DFT results

Measurements on Fe2B (I4/mcm) find an ordered moment of 1.9 μB (tetragonal CuAl2-type, for Fe). With DFT (r2SCAN), we obtain for iron hemiboride (Fe2B) (space group I4/mcm) a density of states within about 0.2 eV of the Fermi level of 0.464 states/eV per atom, a spin polarisation near the Fermi level of -52.81 % and a largest spin moment on one atom of 2.499 μB.